DFT results

MgGeN2 (magnesium germanium nitride) in R3m, rhombohedral, biaxial ε_∥ = -1.5%, (0001) plane
functional: PBE0@PBE
theoretical bandgap: 2.31 eV
experimental value: MgGeN2 (Pna21): band gap = 4.28 eV (film, optical transmittance)

alpha-lithia, under +1.5% shear between [001] and [110]
functional: GW (G0W0@PBE)
theoretical bandgap: 7.32 eV
experimental value: unstrained Li2O (Fm-3m): band gap = 8.0 eV

VFe2In in Fm-3m, on the lattice of VFe2Al
functional: PBEsol
theoretical bandgap: 0.00 eV

2H-AlAuO2
functional: GW (G0W0@PBE)
theoretical bandgap: 1.71 eV